Simulation summary

MgBaAsH [No. 156] by PBEsol → directional harmonic mean hole mass ⟨1/mh*⟩⁻¹ 0.446 m0, G_VRH 28.46 GPa, Hill Young's modulus EH 69.21 GPa, elastic stiffness coefficient c11 104.2 GPa, elastic stiffness coefficient c12 40.57 GPa
Al2Mo5W [No. 115] by HSE06 → density of electronic states g(E) within roughly 0.2 eV on either side of the Fermi level 0.379 states/eV per atom
GaIn3Se3S [No. 160], at 1 GPa by r²SCAN+D3(BJ) (remark: without LO-TO splitting) → maximum zone-center phonon frequency (no LO-TO splitting) 283 cm^-1
Zn2SnSiN4 [I-4] by r2SCAN → unit-cell parameter a 4.589 angstrom, c lattice constant 8.936 angstrom, crystal density 5.888 g cm⁻³, nearest-neighbor distance averaged over all atoms 1.867 angstrom, min. Si–1NN distance 1.756 angstrom, distance from Si to its farthest first-shell neighbor 1.756 angstrom
SnZn4SiO8 [No. 82] by r²SCAN+D3(BJ)-ATM → lowest zone-center optical phonon frequency (negative if imaginary) 79.77 cm^-1, mean electronic dielectric constant ε∞ 3.603, directionally averaged long-wavelength refractive index 1.898, refractive index difference ne − no -0.002
SrCaHg2Sn2 [P3m1] by r2SCAN → bulk modulus K 45 GPa
1:2 ordered perovskite Ta2CaBa3O9, strained +4.5% in shear between [1-100] and [11-20] by HSE06 → theoretical Eg^dir 4.934 eV
HfNb2TaC4 [No. 156] by PBEsol+DMFT → largest persistent d-electron local moment in the paramagnet 0.096 μ_B, largest equal-time local magnetic moment of any d shell 1.671 μ_B, m*/m_band 1.038
Mg4SnSe2Te3 [R3m], +2% biaxial strain in the (0001) plane by BEEF-vdW → theoretical E_gap 0.2 eV
CuBa2S3 [No. 71] by r2SCAN → crystal density 4.461 g cm⁻³, nearest-neighbor distance averaged over all atoms 2.588 angstrom, unit-cell parameter a 4.361 angstrom, lattice constant b 4.823 angstrom, c lattice constant 15.37 angstrom, average distance from the S site to its first coordination shell 2.352 angstrom
Cd4S3Te [No. 38] by HSE06 → theoretical E_gap 1.1 eV
HfNi2Si2 [I4/mmm] by r2SCAN → out-of-plane (c-axis) ρλ product 7.109 10⁻¹⁶ Ω m²
La3Y3MgIn2Al3 [Imm2] by r2SCAN → Mg–neighbour distance averaged over the 8 closest atoms 3.297 angstrom
B2NP [No. 115], biaxial ε∥ = -3%, (110) plane by r2SCAN → mean atomic volume 8 Å3/atom
Pb3S2BrCl [No. 8] by rSCAN → formation energy per atom -0.9 eV/atom
RhV [No. 65] by PBEsol → mean atomic volume 13 Å3/atom; vs experiment: RhV (P4/mmm): volume 13.58 Å³/atom (diffraction)
4H hexagonal Ag, +2% biaxial strain parallel to (0001), zero out-of-plane strain by optB88-vdW → lowest zone-center optical phonon frequency (negative if imaginary) 59.20 cm^-1
Fe2GaV [Fm-3m] by HISS (remark: doubtful) → theoretical E_gap 1.6 eV
Hg5Se2Te3 [No. 160], in the unit cell of Cd5Se2Te3 by HSE06 → theoretical E_gap 0.0 eV
LaK2RbCl6 [No. 146] by PBEsol → mean atomic volume 35 Å3/atom
Zn2RuSc2 [No. 139] by PET-OMat-S (machine-learned potential) → G_VRH 40.33 GPa, Hill Young's modulus EH 106.2 GPa, elastic stiffness coefficient c11 164.7 GPa, elastic stiffness coefficient c12 60.82 GPa, elastic stiffness coefficient c13 82.76 GPa, elastic stiffness coefficient c33 102.6 GPa
c-BN, strained +1.5% in shear between [110] and [001] by PBEsol (remark: without LO-TO splitting) → maximum zone-center phonon frequency (no LO-TO splitting) 1067 cm^-1; vs experiment: unstrained BN (zinc blende (cubic), F-43m): highest zone-centre phonon 1056 cm⁻¹ (Raman scattering)
NaCl-type AlSb by HSE06 → density of electronic states g(E) within roughly 0.4 eV on either side of the Fermi level 0.433 states/eV per atom, Γ-point frequency of the computational cell's topmost phonon branch 210.9 cm^-1
BiLi2NaCl6 [No. 146], in the unit cell of NaLi2BiBr6 by r2SCAN → theoretical Eg^dir 4.408 eV